Simulation summary

[r2SCAN+rVV10] Al3 Mn1 in P42/mnm, (100)-oriented surface, film thickness 6.2 Å: magnetization M = 0.71 μB/atom
[HSEsol] double perovskite Ca2NiWO6, (010)-oriented surface, film thickness 8.3 Å: magnetization M = 0.20 μB/atom
[r2SCAN] Al4 Co1 Cu1 Ru2, slab cut parallel to the (110) plane, approx. thickness 8 Å, Ag instead of the outermost Al: magnetization M = 0.43 μB/atom
[HSE06] Co4 Fe5 Ni1 in P4/m: magnetization M = 2.52 μB/atom; vs expt.: Co4 Fe5 Ni1 (alloy, Im-3m): saturation moment per atom 2.126 μB (300 K, VSM saturation at room temperature)
[HSE06] Gadox (Gd2O2S), (11-20)-oriented surface, film thickness 7.6 Å: magnetization M = 2.80 μB/atom
[v2-sregTM] Al1 Fe6 Ga1 in Amm2: magnetization M = 1.66 μB/atom
[PBEsol] Fe4 Rh1 Zr5 in P4/mmm, (101)-oriented surface, film thickness 9.3 Å: magnetization M = 0.38 μB/atom
[HISS] Br6 Cs1 Mn1 Sc1 in P312, (11-20)-oriented surface, film thickness 3.4 Å: magnetization M = 0.56 μB/atom
[PBEsol+SOC] Mn1 Pd5 in C2/m (remark: not the ground state): magnetization M = 0.80 μB/atom
[HSE06] Li3 O4 Os1 in C2/m, (010)-oriented surface, film thickness 7.2 Å (remark: not the ground state): magnetization M = 0.14 μB/atom
[HSE06] Np2 Rh9 Ta1 in P-3m1: magnetization M = 0.49 μB/atom
[PBEsol+D3] B2 C8 Cu1 N8 in C2/m: magnetization M = 0.05 μB/atom
[mBEEF] Co2 Pt1, slab cut parallel to the (001) plane, approx. thickness 11 Å, Fe instead of the outermost Co: magnetization M = 1.59 μB/atom
[WC] VGaF6 in P-1: magnetization M = 0.25 μB/atom
[r2SCAN+rVV10] Br3 Ni1 Rb1 in P63/mmc, (11-20)-oriented surface, film thickness 14.5 Å (remark: not the ground state): magnetization M = 0.40 μB/atom
[PBEsol] Ni4 Pd3 Pt1 in I4/mmm, (100)-oriented surface, film thickness 7.5 Å: magnetization M = 0.55 μB/atom
[r2SCAN+SOC] Br6 K2 V1 in C2/m, (110)-oriented surface, film thickness 11.7 Å: magnetization M = 0.11 μB/atom
[PBEsol] dhcp FeH in P63/mmc, (11-20)-oriented surface, film thickness 6.5 Å: magnetization M = 1.08 μB/atom
[PBEsol] F3 K1 Mn1, slab cut parallel to the (100) plane, approx. thickness 9 Å, Br instead of the outermost F: magnetization M = 1.00 μB/atom
[r2SCAN] Fe3Ni2Pt4 in Imm2: magnetization M = 1.38 μB/atom
[HSE06] Al1 Co1 in P3m1: magnetization M = 0.84 μB/atom
[PBEsol] Co2 Cu1 Pt2 in Imm2, (110)-oriented surface, film thickness 8.5 Å: magnetization M = 0.85 μB/atom
[HISS] Rb3NiO2, (100) film, about 9 Å thick: magnetization M = 0.17 μB/atom
[r2SCAN] F6 K1 Rh1 in R-3m, (11-20)-oriented surface, film thickness 3.8 Å: magnetization M = 0.25 μB/atom